Calculated properties

3R-tungsten diselenide (R3m), at 2 GPa by PBE+D3(BJ) → volume per atom 19.1 Å3/atom; vs experimental value: WSe2 (P63/mmc) at ambient pressure: volume = 20.26 Å³/atom (diffraction)
ordered Ga0.5Al0.5N (P3m1), -1.5% equibiaxial strain in (0001) by PBE → volume per atom 10.9 Å3/atom
beta-tin, -3% equibiaxial strain in (001) by PBE → volume per atom 27.3 Å3/atom; vs experimental value: unstrained Sn (I41/amd): volume = 27.06 Å³/atom (298 K, diffraction)
WC2 (P6222) by r2SCAN → volume per atom 8.9 Å3/atom
ordered NiGe0.5Si0.5 (P21/m), uniaxial [010] strain of +2% by SevenNet-0 (machine-learned potential) → volume per atom 12.9 Å3/atom
PdNi3Si4 (Pm), +3% equibiaxial strain in (001) by LDA → volume per atom 12.6 Å3/atom
rhodium germanide (Pm-3m) by PBE → volume per atom 14.6 Å3/atom; vs experimental value: RhGe (Pnma): volume = 15.01 Å³/atom (diffraction)
Ga3Al3PSb5 (P3m1) by PET-MAD-S 1.6 (machine-learned potential) → volume per atom 27.6 Å3/atom